Simulation summary

[PBEsol] alpha-Sn [Fd-3m], -3% biaxial strain in the (001) plane (remark: without LO-TO splitting): highest phonon wavenumber at q = 0 (without LO–TO splitting) = 192 1/cm; vs measured: Sn (alpha-Sn, diamond structure, Fd-3m): highest zone-centre phonon 197 cm⁻¹ (film, Raman spectroscopy)